Crystal; Space group; System; observed; Method; Remark; Result
orthorhombic InCuO; Aem2; -1.5% strain along the [100] axis, no transverse cell relaxation; -; PBEsol; -; "mean NN distance 1.979 angstrom; shortest In nearest-neighbour distance 2.096 angstrom; longest center-to-vertex distance in the In coordination polyhedron 2.536 angstrom"
monoclinic HfSi5N8; Pm; -; -; GFN1-xTB (tight binding); -; mean atomic volume 12.0 Å3/atom
HfTiS2Se2; -; 2D form, +0.5% in-plane biaxial strain; -; PBE; doubtful; DOS near EF (about ±0.2 eV) 0.108 states/eV per atom
CsCl-type SiRu; -; -; -; PBE; -; "polycrystalline P-wave velocity 6.852 km/s; transverse sound velocity vt of the polycrystalline aggregate 3.562 km/s; Debye temperature from elastic constants 509.4 K"
trigonal MgZnO2; P3m1; pressurized to 2.5 GPa; -; rigid-ion Morse (force field); -; mean atomic volume 11.6 Å3/atom
VHfS2Se2; -; 2D form, +0.5% in-plane biaxial strain; -; PBE; -; work function Φ 5.62 eV
orthorhombic ScTaO4 (scandium tantalate); Pmn2_1; -; -; LDA; doubtful; directionally averaged hole effective mass (harmonic mean) 3.944 m_e
tetragonal Ta2Nb2CN3; P4/mmm; pressurized to 8 GPa; -; PET-OMat-S (machine-learned potential); -; mean atomic volume 10.7 Å3/atom
monoclinic Mg2GaAl3O8; Cm; ε_[010] = +2.4%, uniaxial; -; LDA; -; calculated min. direct gap 3.335 eV
hexagonal HfZrN2; P-6m2; ε_[0001] = +1.2%, uniaxial; -; PET-MAD-S 1.6 (machine-learned potential); -; mean atomic volume 11.9 Å3/atom
monoclinic Pd2Pt2GeSi3; Pm; -; -; PET-OMat-S (machine-learned potential); -; "G_VRH 58.87 GPa; aggregate Young's modulus Y (VRH) 156.1 GPa"
cubic BiPbGeTaO6; F-43m; -; -; WC; -; mean atomic volume 15.3 Å3/atom
tetragonal Li2SrGa2; I4/mmm; -; -; SCAN; -; DOS near EF (about ±0.2 eV) 0.290 states/eV per atom
fcc titanium; -; -; Ti (P63/mmc): volume 17.64 Å³/atom (diffraction); GFN1-xTB (tight binding); -; mean atomic volume 18.4 Å3/atom
trigonal Cs3BiSbBr9; P3m1; -; -; PET-OMAD-S (machine-learned potential); -; mean atomic volume 37.4 Å3/atom
cubic W4Fe2B; Fd-3m; -; -; PBE; -; magnetic moment per atom 0.46 μ_B/atom